DFT results

Formula; Space group; Case; observed; Theory; Remark; Volume per atom [A^3/atom]
HfZr3O8; P-4m2; +1.6% uniaxial strain along [110]; -; PET-OMat-S (machine-learned potential); -; 11.6
Se; No. 152; -; volume = 26.10 Å³/atom (diffraction); PBE+D3(BJ); -; 24.2
Li2GdIn; No. 225; -; -; GGA-PBE; -; 20.7
In2Cu3Sn2; C2/m; -; -; AM05; doubtful; 18.9
Ti3Fe6Sn2C; No. 164; -; -; LAK; -; 12.8
TiNb4VN6; No. 25; -; -; PET-OMAD-S (machine-learned potential); -; 10.0
BaLaInO4; I4mm; -; -; SevenNet-0 (machine-learned potential); -; 16.4
Heusler TaRu2Al; Fm-3m; -; -; r2SCAN+rVV10; -; 14.5
Sn4Ge3; No. 12; -; -; GGA-PBE; -; 25.4
Cd5ZnS6; No. 146; -; -; Stillinger-Weber (force field); -; 24.0
BaSrMn2O6; No. 187; -; -; GGA-PBEsol; -; 12.9
FeCu; I41/amd; -; -; GGA-PBE; -; 11.8
MgZnO2; No. 156; ε_biax = -2% in the (0001) plane; -; GGA-PBE; -; 12.0
BiO2; No. 136; -; BiO2 (P21/m): volume = 23.80 Å³/atom (298 K, diffraction); LAK; -; 15.9
MoW2O9; No. 65; ε_[001] = +3%, uniaxial; -; GGA-PBEsol; -; 15.3
NbSiC2; P3m1; -; -; PET-MAD-S 1.6 (machine-learned potential); -; 12.3
Ga4N2PAs; No. 6; -; -; GGA-PBEsol; -; 16.1
YMo4N5; No. 123; ε_[001] = +3%, uniaxial; -; GGA-PBEsol; -; 17.7
Cs2Sn2Cl3Br3; P4mm; -0.8% biaxial strain in the (110) plane; -; GGA-PBEsol; -; 36.0
PbGe7; P3m1; at 4 GPa; -; GGA-PBEsol; -; 23.4
Sn2SSe; No. 31; ε_[001] = -1%, uniaxial; -; rev-vdW-DF2; -; 25.9
HgPbSe2; P3m1; -; -; GGA-PBE; -; 35.4
ZrPtS4; P2/m; -; -; PET-OMAD-S+D3(BJ) (machine-learned potential); -; 18.4
Al3Te4; Fd-3m; -; -; r²SCAN; -; 28.1
AlInN2; Cm; +1.5% biaxial strain in the (001) plane; -; GGA-PBEsol; -; 13.0
Mg3HgSe4; No. 6; -; -; GGA-PBEsol; -; 26.8
B8 AlAs; -; -; AlAs (F-43m): volume = 22.67 Å³/atom (diffraction); CHGNet 0.3.0 (machine-learned potential); -; 18.6
rock-salt VC; -; -; volume = 9.14 Å³/atom (diffraction); r²SCAN; -; 9.0
WTiO4; Cmmm; -2% biaxial strain in the (010) plane; -; GGA-PBE; -; 10.7
Ag2TaNbO6; R3; +3% biaxial strain in the (0001) plane; -; MACE-MPA-0 (machine-learned potential); -; 13.1
rutile GeO2; No. 136; -; volume = 9.26 Å³/atom (diffraction); PBE+D3; -; 9.9
ZrTaVSi6; No. 3; ε_[010] = +0.75%, uniaxial; -; PET-MAD-S 1.6 (machine-learned potential); -; 14.5